## cobalt(II) titanate (CoTiO3) (space group R-3, No. 148)
vdW-DF-cx results
spin magnetic moment of Co: 2.41 μB
experiment: ordered moment 3.08 μB (for Co, at 1.5 K, by neutron diffraction, on a powder)

## Cs3Cu2I5 (space group Pnma)
AM05 results
atomic volume: 44 Å³ per atom
experiment: volume 42.61 Å³/atom (diffraction)